{"formula": "rock-salt LiH", "xc": "GW (G₀W₀@PBE)", "computed Eg [eV]": 4.84}
{"formula": "LiGaF4", "sg": "R-3m", "xc": "PBE0@PBE", "computed Eg [eV]": 7.17}
{"formula": "ordered Ge0.9Si0.1", "sg": "I-4m2", "xc": "GGA-PBE", "computed Eg [eV]": 0.00}
{"formula": "ScHO2", "sg": "R-3m", "xc": "GW (G₀W₀@PBE)", "computed Eg [eV]": 6.33}
{"formula": "MgScAlO4 (magnesium scandium aluminum oxide)", "sg": "R3m", "case": "+1.5% biaxial strain in the (0001) plane", "xc": "GGA-PBE", "computed Eg [eV]": 4.06}
{"formula": "CdI2 (cadmium iodide)", "case": "ultrathin sheet", "xc": "HSE06@PBE", "computed Eg [eV]": 3.37}
{"formula": "AlPt", "sg": "Pm-3m", "case": "on the lattice of NiPt", "xc": "GGA-PBE", "computed Eg [eV]": 0.00, "measured": "unstrained AlPt (P213): band gap 0 eV (a metal, no gap)"}
{"formula": "rock-salt LiCl", "xc": "GW (G₀W₀@PBE)", "computed Eg [eV]": 8.94, "measured": "band gap 9.4 eV (NaCl structure)"}